First-principles data

Crystal	Space group	System	Theory	Remark	Result	measured
AlScN2	No. 12	-	GW (G₀W₀@PBE)	-	calculated electronic band gap 1.95 eV	-
Cu3Au7	No. 5	-	EAM (force field)	-	compression modulus 203 GPa	-
copper	-	at 1.5 GPa	BLYP	-	volume 12.3 Å^3/atom	Cu (Fm-3m) at ambient pressure: volume 11.81 Å³/atom (diffraction)
GaB4N5	No. 160	+2% biaxial strain in the (10-10) plane, other dimensions held	PET-OMat-S (machine-learned potential)	-	strain energy Es 13.54 meV/atom; mean in-plane stress σ∥ (positive = tensile) 14.78 GPa	-
Ga4PAs2Sb	No. 6	-1% biaxial strain in the (100) plane	PBEsol	-	longest P–X distance (X = first-shell neighbor) 2.435 Å; out-of-plane strain normal to (100) 0.494 %	-
Zn2SSe	R3m	-	PBEsol	-	volume 20.8 Å^3/atom	-
TaCo2Sn	Fm-3m	-	MACE-MPA-0 (machine-learned potential)	-	volume 14.3 Å^3/atom	-
GeSi7	No. 38	+1% biaxial strain in the (100) plane, other dimensions held	GFN1-xTB (tight binding)	doubtful: the gap is so narrow that the bands may be inverted	conduction-band effective mass 0.29 m₀	-